DFT results

1. monoclinic W₃GeSi₅ [#8], -2% (010) biaxial strain: PET-OMat-S (machine-learned potential) volume 14 A^3/atom
2. monoclinic GeSi₂N₄ [#9]: SevenNet-0+D3(BJ) (machine-learned potential) volume 10 A^3/atom
3. cubic Li₂CdSn [#225]: PBE volume 19 A^3/atom
4. monoclinic GeSiO₄ [#14], uniaxially strained by -1.5% along [001]: rigid-ion Morse (force field) volume 9 A^3/atom
5. double perovskite Ba₂CaOsO₆, pressurized to 3 GPa: PBE volume 15 A^3/atom [experiment: Ba2CaOsO6 (Fm-3m) at ambient pressure: volume 14.60 Å³/atom (diffraction)]
6. scheelite calcium tungstate, -1% (001) biaxial strain: PET-OMat-S (machine-learned potential) volume 13 A^3/atom [experiment: unstrained CaWO4 (I41/a): volume 13.04 Å³/atom (298 K, diffraction)]
7. hcp cobalt: MACE-MPA-0 (machine-learned potential) volume 11 A^3/atom [experiment: volume 11.08 Å³/atom (diffraction)]
8. rhombohedral Ca₂TiGeO₆ [#146]: MACE-MPA-0 (machine-learned potential) volume 12 A^3/atom
9. luzonite Ga₃AlAs₄: RPBE+D4 volume 22 A^3/atom
10. Pb2CuTeO6 [I4/m]: r2SCAN+rVV10 volume 13 A^3/atom
11. wurtz-stannite MgCu₂SiSe₄: PBEsol volume 22 A^3/atom [experiment: volume 21.98 Å³/atom (293 K, diffraction)]
12. hexagonal Zr₃Si₃N₈ [#174]: PET-OMAD-S+D3(BJ) (machine-learned potential) volume 13 A^3/atom